Calculated properties

Crystal; Space group; Case; Method; Remark; Result; experimental value
TaVO5; Pmn21; +1.6% biaxial strain in the (010) plane; r2SCAN+D3(BJ); -; atomic volume 13 Å3/atom; unstrained TaVO5 (Pnma): volume 16.19 Å³/atom (diffraction)
TiSi₂O₆; C222; biaxially strained by -2% in the (001) plane; PET-OMAD-S (machine-learned potential); -; atomic volume 15 Å3/atom; -
SnGeO4; Cmmm; +1.8% shear strain between [001] and [010]; rigid-ion Morse (force field); -; "strain energy per atom 0.959 meV atom⁻¹; shear stress τ 1.608 GPa"; -
W₂Mo₂S₇Se; Pm; -; PBE+D3(BJ); -; atomic volume 18 Å3/atom; -
TlInV₂O₆; R-3; R-3 ordered phase, 0% dissimilar pairs; PET-OMat-S (machine-learned potential); -; ΔE vs. R3 order 15.25 meV atom⁻¹; -
B₂NSb; R3m; -; PBEsol; -; atomic volume 12 Å3/atom; -
Hg₂Zn₂S₃Se; P3m1; -; r²SCAN; doubtful: the gap is so narrow that the bands may be crossed or inverted; calculated bandgap energy 0.1 eV; -
In₂GaAl₂N₅; R3m; -; PET-OMat-S (machine-learned potential); -; bulk modulus 150 GPa; -
TaW3S8; Cm; +1% biaxial strain in the (100) plane; GFN1-xTB (tight binding); -; "density of states within about 0.4 eV of the Fermi energy 0.344 states/eV per atom; strain energy per atom 2.340 meV atom⁻¹; average of the two in-plane principal stresses (tension taken as positive) 2.153 GPa"; -
BaNaSi₄; P2/m; -; PBE; -; density of states within about 0.2 eV of the Fermi energy 0.346 states/eV per atom; -
InGaS2; P3m1; -; LDA; -; atomic volume 23 Å3/atom; -
AgCu4NiSn2; R3m; at 4 GPa; PBEsol; -; density of states within about 0.2 eV of the Fermi energy 0.300 states/eV per atom; -
Sb₂B₃N₅; R3m; -2% uniaxial strain parallel to [0001]; PBEsol; -; "density of states within about 0.2 eV of the Fermi energy 0.249 states/eV per atom; strain energy per atom 4.595 meV atom⁻¹; stress along the uniaxial loading direction (positive for tension) -8.432 GPa"; -
ScYN₂; P4/mmm; -; PBE; -; "Hill shear modulus 132.7 GPa; Hill-averaged Young's modulus 317.4 GPa; single-crystal elastic constant C11 351.6 GPa; single-crystal elastic constant C12 78.15 GPa; single-crystal elastic constant C13 89.59 GPa; single-crystal elastic constant C33 346.6 GPa"; -
Nb₂WCrN₄; Amm2; -; optB88-vdW; doubtful: it includes the strain energy of another functional's geometry; ΔE vs. Fmm2 order 4.002 meV atom⁻¹; -
h-boron nitride; -; -; rev-vdW-DF2; doubtful; harmonic mean of the directional hole effective masses 0.938 m₀; -
PdNi₃; Pmmm; -; SCAN; -; "density of states within about 0.2 eV of the Fermi energy 1.230 states/eV per atom; mean carrier speed at the Fermi energy 2.628 10⁵ m/s; spin polarization around the Fermi energy -76.78 %; highest spin moment of any atom 0.853 μ_B"; -
MgCdS₂; R3m; biaxially strained by +2% in the (0001) plane; PBEsol; -; electron effective mass 0.18 m₀; -
HgNSe₃; C2/m; -; LDA; -; atomic volume 20 Å3/atom; -
RuCo₃; C2/m; -; PET-OMat-S (machine-learned potential); -; softest optical mode frequency at q = 0 (negative if unstable) 114.7 cm^-1; -
PtReSe₄; P2/m; -; PBEsol; -; density of states within about 0.2 eV of the Fermi energy 0.597 states/eV per atom; -
Cd₂SSe; P3m1; biaxially strained by -1.5% in the (11-20) plane; Stillinger-Weber (force field); -; softest optical mode frequency at q = 0 (negative if unstable) 85.26 cm^-1; -
RuSi; P4/nmm; -; PET-OMAD-S (machine-learned potential); -; atomic volume 13 Å3/atom; -
ScTaBO; P-6m2; -; MACE-MPA-0 (machine-learned potential); -; formation enthalpy -1.4 eV per atom; -